DFT results

GFN1-xTB (tight binding) gives ordered GaP₀.₅As₀.₅ in P3m1 a cell volume per atom of 23.2 Å³/atom.
LDA gives lithium niobite (LiNbO₂) a cell volume per atom of 9.1 Å³/atom. Measurements on it find a volume of 9.66 Å³/atom (diffraction).